Computed values

crystal	symmetry	case	method	result	experiment
Hf4SiC2	P2_1/m	neutral Hf-site vacancy (16-fold site), 28 atoms per supercell	HISS	density of states N(E) averaged over approximately EF ± 0.4 eV 0.338 states/eV per atom	-
L21 FeCo2Si	-	-	r²SCAN-L	density of states N(E) averaged over approximately EF ± 0.4 eV 0.831 states/eV per atom; spin polarization near the Fermi level -61.87 %; maximum site-projected spin moment 2.906 Bohr magnetons	ordered moment = 2.6 μB (L2_1 full Heusler, for Fe, 300 K, XMCD at L2)
Ru6CoAg	P4/mmm	Zn substituting for Ag, 1 in 4	LDA	density of states N(E) averaged over approximately EF ± 0.4 eV 1.327 states/eV per atom	-
ordered PtS0.4Se1.2Te0.4	Cm	neutral Pt-site vacancy (next to 2 S, 3 Se and 1 Te), 30 atoms per supercell	r²SCAN+D3(BJ)	density of states N(E) averaged over approximately EF ± 0.4 eV 0.297 states/eV per atom	-
Pd3Fe	I4/mmm	-	PBEsol	density of states N(E) averaged over approximately EF ± 0.4 eV 0.905 states/eV per atom; spin polarization near the Fermi level -32.11 %; maximum site-projected spin moment 3.275 Bohr magnetons	Pd3Fe (Pm-3m): ordered moment = 3 μB (for Fe, atomically ordered, neutron diffraction)
Cu2Gd	Fd-3m	-	TM	density of states N(E) averaged over approximately EF ± 0.4 eV 0.883 states/eV per atom; spin polarization near the Fermi level -5.24 %; maximum site-projected spin moment 6.912 Bohr magnetons	-
TiSc2B6	P-31m	Lu dopant on a Sc site, substitution level 1/12	HSE06	density of states N(E) averaged over approximately EF ± 0.4 eV 0.215 states/eV per atom	-
Sn6Ge5Si	P3m1	neutral Ge-site vacancy (site 2 of 5), 36 atoms per supercell	PBEsol	density of states N(E) averaged over approximately EF ± 0.4 eV 0.224 states/eV per atom	-
Sn3IrCa	I4mm	-	PBEsol	density of states N(E) averaged over approximately EF ± 0.4 eV 0.408 states/eV per atom	-
Ti3Zn2O	P4132	-	r2SCAN	density of states N(E) averaged over approximately EF ± 0.4 eV 0.820 states/eV per atom	-
Al4PtNiRu2	Cmmm	-	PBEsol	density of states N(E) averaged over approximately EF ± 0.4 eV 0.245 states/eV per atom; ΔE_mix vs. P4/mmm RuPtAl2 and P4/mmm RuNiAl2 -1.999 meV per atom	-
In2TaTi3	P4/mmm	Nb dopant on a Ta site, substitution level 1/4	PBEsol	density of states N(E) averaged over approximately EF ± 0.4 eV 0.886 states/eV per atom	-